Q: What does PET-MAD-S 1.6 (machine-learned potential) give for Mg2TiSnO6 (space group R3, no. 146)?
A: The volume is 10.8 Å³ per atom.

Task: estimate the r²SCAN+rVV10 result for NiAs-type MoN (at 10 GPa).
Answer: volume 9.7 Å³ per atom
Experimentally, MoN (P63mc) at ambient pressure has a volume of 10.01 Å³/atom (diffraction).

Q: What does PET-OMat-S (machine-learned potential) give for ordered Hf0.5Zr0.5O2 (space group R-3m, no. 166)?
A: The volume is 11.0 Å³ per atom.

Q: What does DFT-PBEsol give for AlVO4 (space group P-421m)?
A: The volume is 9.6 Å³ per atom.